Computed values

Task: estimate the GGA-PBEsol result for hexagonal GdAgGe [P-62m, No. 189] ((0001) in-plane biaxial strain of -0.8%).
Answer: average DOS within approximately ±0.2 eV of the Fermi level 0.160 states/eV per atom, spin polarization around the Fermi energy -5.96 %, maximum site-projected spin moment 6.807 Bohr magnetons, energy difference ΔE with respect to the unstrained lattice 1.306 meV per atom and average in-plane stress (σxx + σyy)/2 (tensile > 0) -1.189 GPa

Q: What does GGA-PBEsol give for hexagonal NbMoRu6 [P-6m2, No. 187]?
A: The mean atomic volume is 14.0 A^3/atom.

Task: estimate the revPBE result for dhcp aluminium ((0001) in-plane biaxial strain of +1%).
Answer: mean atomic volume 16.6 A^3/atom
As measured, unstrained Al (Fm-3m) has a volume of 16.60 Å³/atom (diffraction).

Task: estimate the revPBE result for trigonal carborundum [P3m1, No. 156].
Answer: average DOS within approximately ±0.2 eV of the Fermi level 0.169 states/eV per atom

Task: estimate the HSE03 result for MnSO4 [Cmcm] (+1.5% biaxial strain in the (100) plane).
Answer: magnetic moment per atom 0.83 Bohr magnetons per atom

Q: What does GGA-PBEsol give for h-tungstia [P6/mmm, No. 191]?
A: The computed minimum direct band gap is 1.315 eV.
Experimentally, WO3 (P21/c) has a smallest direct gap of 3.5 eV (direct optical gap, photoelectrochemical).

Q: What does HSE06@PBE give for a two-dimensional structure of SnZnSe2 (using the SnZnS2 cell parameters) (remark: doubtful)?
A: The ionization energy is 5.25 eV.

Task: estimate the r²SCAN result for orthorhombic PbCdSeTe [Amm2, No. 38] (4 GPa).
Answer: average DOS within approximately ±0.2 eV of the Fermi level 0.100 states/eV per atom

Q: What does B3LYP+SOC give for zinc-blende gallium(III) antimonide (remark: doubtful: the run may have ended in a false, metastable or unconverged electronic or spin state)?
A: The computed E_gap is 0.00 eV.
In the lab, GaSb (F-43m) shows a band gap of 0.67 eV (zincblende, 300 K).

Q: What does DFT-LDA give for cubic GeSnO3 [Pm-3m, No. 221]?
A: The Hill shear modulus is 82.32 GPa, the VRH-averaged elastic modulus E is 215.0 GPa, the second-order elastic constant C11 is 342.5 GPa, the second-order elastic constant C12 is 105.3 GPa and the second-order elastic constant C44 is 64.24 GPa.

Task: estimate the GGA-PBE result for trigonal PtNiAl3 [P3m1, No. 156] ((0001) in-plane biaxial strain of +3%).
Answer: relative change in the (0001) interplanar spacing -1.290 %

Task: estimate the GGA-PBE result for rhombohedral ZrWC2 [R-3m, No. 166].
Answer: average DOS within approximately ±0.2 eV of the Fermi level 0.285 states/eV per atom and mean carrier speed at the Fermi energy 5.993 10⁵ m/s

Q: What does TASK give for monoclinic indium(II) selenide (remark: doubtful)?
A: The electron effective mass is 0.24 m0.
Experimentally, InSe (phase not stated) has an electron mass of 0.143 m_e.

Task: estimate the PBEsol+SOC result for delta′-niobium(III) nitride [P63/mmc, No. 194] ((0001) in-plane biaxial strain of +1%).
Answer: average DOS within approximately ±0.2 eV of the Fermi level 0.221 states/eV per atom and mean carrier speed at the Fermi energy 4.507 10⁵ m/s

Q: What does HSE give for monoclinic ordered Sn0.75Ge0.25O2 [P2/m, No. 10]?
A: The computed minimum direct band gap is 2.365 eV.

Task: estimate the GGA-PBEsol result for Sc3InN4 [R-3m] (+1.6% biaxial strain in the (0001) plane).
Answer: electron effective mass 0.44 m0

Q: What does GGA-PBEsol give for YLiS2O8 [Amm2] (at 10 GPa)?
A: The computed minimum direct band gap is 5.547 eV.

Q: What does SevenNet-l3i5 (machine-learned potential) give for orthorhombic TaW6 [Fmmm, No. 69]?
A: The bulk modulus K is 293 GPa.

Q: What does r²SCAN give for trigonal Ca3Zn2CdS3Se3 [P31m, No. 157]?
A: The mean atomic volume is 27.9 A^3/atom.

Q: What does GGA-PBEsol give for Ga3AsP2O12 [C2] (-0.8% biaxial strain in the (001) plane)?
A: The mean atomic volume is 13.1 A^3/atom.

Task: estimate the GGA-PBE result for Cr3P [I-4] (+0.5% biaxial strain in the (001) plane) (remark: doubtful: the average over energy may be far from the value at the Fermi level itself, and can even change the other way).
Answer: average DOS within approximately ±0.4 eV of the Fermi level 1.006 states/eV per atom

Q: What does SevenNet-l3i5+D3(BJ) (machine-learned potential) give for monoclinic Li6NBr3 [C2/m, No. 12]?
A: The mean atomic volume is 17.5 A^3/atom.
Experimentally, Li6NBr3 (Fm-3m) has a volume of 17.59 Å³/atom (diffraction).

Q: What does rev-vdW-DF2 give for SiSeCl2 [C2/m]?
A: The mean distance between the Cl site and its first-shell neighbors is 2.238 Å.

Task: estimate the GGA-PBE result for tetragonal Fe9PtNi2 [P4/mmm, No. 123] (15 GPa).
Answer: magnetic moment per atom 2.08 Bohr magnetons per atom

Q: What does HSE06@PBE give for cubic CsTlF3 [Fm-3m, No. 225] (+1.6% biaxial strain in (110), no Poisson relaxation)?
A: The computed E_gap is 3.50 eV.

Task: estimate the r²SCAN result for cubic ordered Al0.75In0.25As [P-43m, No. 215].
Answer: computed E_gap 1.89 eV

Q: What does MACE-MPA-0 (machine-learned potential) give for rhombohedral Ni3FeSi4 [R3, No. 146]?
A: The heat of formation is -0.50 eV atom⁻¹.

Q: What does GGA-PBE give for orthorhombic Ta2NbSi6 [C222, No. 21] (7.5 GPa)?
A: The cell parameter a is 4.740 Å, the b is 8.214 Å, the length of lattice vector c is 6.532 Å, the D_calc is 8.140 g/cm^3, the avg. NN distance rNN is 2.554 Å and the minimum distance from Ta to its nearest neighbors is 2.589 Å.

Q: What does PET-OMAD-S (machine-learned potential) give for monoclinic In3B3P4As2 [Cm, No. 8] (remark: without LO-TO splitting)?
A: The ω_max(Γ) is 708 cm-1.

Task: estimate the HSE06@PBE result for rhombohedral potassium metaniobate.
Answer: computed E_gap 4.27 eV

Task: estimate the GGA-PBEsol result for rhombohedral ordered Hg0.5Zn0.5Te [R3m, No. 160].
Answer: cell parameter a 4.448 Å, length of lattice vector c 21.85 Å, D_calc 6.937 g/cm^3, avg. NN distance rNN 2.681 Å, minimum distance from Te to its nearest neighbors 2.627 Å and longest Te bond length in the first coordination shell 2.797 Å

Q: What does GGA-PBE give for β-Sn3N4 [P63/m]?
A: The heat of formation is 0.35 eV atom⁻¹.